{"compound": "Ca2BiNbO6", "space_group": "Amm2", "method": "DFT-PBE", "atomic volume [A^3/atom]": 21.8}
{"compound": "tetragonal BaNi2As2", "system": "(001) in-plane biaxial strain of +2.25%", "method": "MACE-MPA-0 (machine-learned potential)", "atomic volume [A^3/atom]": 20.6}
{"compound": "Sn3C9Si4", "space_group": "P3m1", "method": "DFT-PBEsol", "density of states N(E) averaged over approximately E_F ± 0.4 eV [states/eV per atom]": 0.258}
{"compound": "WNbS3Se", "system": "free-standing 2D crystal, in-plane uniaxial ε = +1.5%, ⊥ shortest lattice translation", "method": "DFT-PBE", "a-axis lattice constant [Å]": 3.294, "b [Å]": 5.823, "mean nearest-neighbour distance [Å]": 2.459, "thickness between the outermost atoms [Å]": 3.265, "min. Nb–1NN distance [Å]": 2.451, "maximum first-shell bond length around niobium [Å]": 2.595}
{"compound": "Ga3As2Sb", "space_group": "Cm", "method": "DFT (LDA)", "remark": "doubtful: it includes the strain energy of another functional's geometry", "E_f [eV per atom]": -0.23}
{"compound": "NaLaZr2O6", "space_group": "Imm2", "method": "DFT-PBEsol", "atomic volume [A^3/atom]": 13.3}
{"compound": "TaNb5N6", "space_group": "P-6m2", "method": "LAK", "density of states N(E) averaged over approximately E_F ± 0.4 eV [states/eV per atom]": 0.086}
{"compound": "Cr2HfZrN4", "space_group": "Cmmm", "method": "HSEsol", "net magnetic moment μ [Bohr magnetons per atom]": 0.81}
{"compound": "matlockite-type BaFCl", "space_group": "P4/nmm", "method": "DFT-PBE", "atomic volume [A^3/atom]": 23.5, "measured": "volume = 23.25 Å³/atom (diffraction)"}
{"compound": "TaW5Mo2", "space_group": "Pm", "method": "DFT-PBEsol", "atomic volume [A^3/atom]": 15.8}
{"compound": "Hf2ZrTiO8", "space_group": "I-42m", "system": "uniaxially strained by -0.8% along [100]", "method": "DFT-PBEsol", "calculated band gap E_g [eV]": 3.32}
{"compound": "CaZn2P2", "space_group": "P-3m1", "system": "(11-20) in-plane biaxial strain of +1.5%", "method": "GLLB-SC", "directionally averaged hole effective mass (harmonic mean) [m0]": 0.259}
{"compound": "Na2LiS3", "space_group": "Amm2", "method": "PET-MAD-S 1.6 (machine-learned potential)", "E_f [eV per atom]": -1.01}
{"compound": "Cs2Pb2ClBr5", "space_group": "Fmm2", "system": "(010) in-plane biaxial strain of -2.4%", "method": "rev-vdW-DF2", "directionally averaged hole effective mass (harmonic mean) [m0]": 0.242}
{"compound": "HfRuN2", "space_group": "P-6m2", "method": "DFT-PBE", "atomic volume [A^3/atom]": 11.2}
{"compound": "SnSc2Te4", "space_group": "I-4m2", "method": "DFT (LDA)", "remark": "doubtful: it includes the strain energy of another functional's geometry", "E_f [eV per atom]": -0.85}
{"compound": "NiCu", "space_group": "Pm-3m", "system": "under 12 GPa pressure", "method": "DFT-PBEsol", "mean Fermi velocity ⟨v_F⟩ [10⁵ m/s]": 2.213, "maximum local spin moment [Bohr magnetons]": 0.164}
{"compound": "Sc3InN4", "space_group": "Cmmm", "system": "(001) in-plane biaxial strain of +1.2%", "method": "DFT-PBE", "average electron effective mass [m0]": 0.30}
{"compound": "In2Ga2SeTe3", "space_group": "Fmm2", "method": "LAK", "atomic volume [A^3/atom]": 33.2}
{"compound": "CoAuSn8", "space_group": "C222", "method": "PET-OMat-S (machine-learned potential)", "atomic volume [A^3/atom]": 24.5}
{"compound": "YGaN2", "space_group": "P3m1", "system": "with the lattice vectors of InGaN2", "method": "rSCAN", "directionally averaged hole effective mass (harmonic mean) [m0]": 1.536}
{"compound": "AgIn", "space_group": "R-3m", "method": "DFT-r2SCAN", "ρ [g/cc]": 8.899, "mean nearest-neighbour distance [Å]": 2.972, "a-axis lattice constant [Å]": 3.216, "length of lattice vector c [Å]": 13.92, "min. NN distance for Ag [Å]": 2.972}
{"compound": "NiSBr", "system": "free-standing 2D crystal, uniaxial Δa/a_0 = +6%, with a the shortest lattice vector", "method": "DFT (LDA)", "a-axis lattice constant [Å]": 3.506, "b [Å]": 4.455, "mean nearest-neighbour distance [Å]": 2.301, "thickness between the outermost atoms [Å]": 5.160, "min. S–1NN distance [Å]": 2.256, "maximum first-shell bond length around sulfur [Å]": 2.280}
{"compound": "Fe3Ir6GeSi2", "space_group": "P-3m1", "method": "AM05", "remark": "doubtful: it includes the strain energy of another functional's geometry", "E_f [eV per atom]": -0.20}